Simulation summary

Compound & Space group & Case & lab value & Theory & Remark & Calculated band gap Eg [eV] \\
\hline
ordered ZnS0.5Te0.5 & P3m1, #156 & - & ZnS0.5Te0.5 (alloy): band gap = 2.36 eV & HSE06 & - & 1.27 \\
Fe2PtPd & Pmmm & (110) surface, 6.5 Å film & - & revPBE & - & 0.00 \\
K2NaAlAs2(010) & Ibam, #72 & 15.1 Å film & - & HSE06@PBE & - & 1.30 \\
LiCu2Sn(10-10) & P6_3/mmc, #194 & 10.9 Å film & - & GGA-PBE & - & 0.00 \\
SiO2 (silicon dioxide) & Cc, #9 & (010)-oriented surface, 13.2 Å film & bulk SiO2 (phase not stated): band gap = 9.0 eV (indirect) & HSE06@PBE & - & 3.45 \\
orthorhombic tin monoselenide & Pnma, #62 & 2D sheet, 3 layers & SnSe (alpha phase monolayer, staggered black-phosphorus type, Pnma): band gap = 2.12 eV (monolayer, film, 4.2 K, scanning tunneling spectroscopy) & LDA & - & 0.68 \\
Sc2Y(11-20) & R-3m, #166 & 8.4 Å film & - & GGA-PBEsol & - & 0.00 \\
SnGe2Si9 & Cm, #8 & - & - & GGA-PBE & - & 0.35 \\
SnSi2O6 & C222 & - & - & HSE06@PBE & - & 5.15 \\
ordered Si0.5Ge0.5 & C2/m, #12 & - & Si0.5Ge0.5 (alloy, amorphous): optical gap = 1.43 eV (film, hydrogenated a-Si,Ge:H, about 50 at.% Ge, magnetron sputtered, Tauc plot) & PBE0@PBE & - & 1.67 \\
quartz-type germania(0001) & - & 13.4 Å film & bulk GeO2 (hexagonal, quartz type, P3121): band gap = 6.6 eV & HSE06@PBE & - & 5.06 \\
ordered Ga0.75Al0.25P0.75As0.25 & Cm, #8 & - & - & GGA-PBE & - & 1.30 \\
Ge4TeSe3 & R3m & - & - & LDA & doubtful: the gap is so narrow that the bands may be crossed or inverted & 0.10 \\
WSSe & Pm, #6 & 2D sheet, 1 layer & WSSe (P3m1): optical gap = 1.9 eV (film, 1 layer, 0 K, photoluminescence) & r2SCAN+D3(BJ)-ATM & - & 1.84 \\
CdSiBi2(110) & I-42d, #122 & 6.9 Å film & - & GGA-PBEsol & - & 0.00 \\
ordered Sc0.6In0.4N & I4/mmm, #139 & - & - & GGA-PBEsol & - & 0.36 \\